DFT results

Task: estimate the r2SCAN meta-GGA result for anatase-type ZrO2 [I41/amd] (+2.4% biaxial strain in the (110) plane).
Answer: theoretical band gap 4.47 eV
In the lab, unstrained ZrO2 (P21/c) shows a band gap of 5.5 eV.

Task: estimate the DFT (PBEsol) result for CaAl2C2 [P-3m1].
Answer: elastic-constant Debye temperature T_D 848.6 K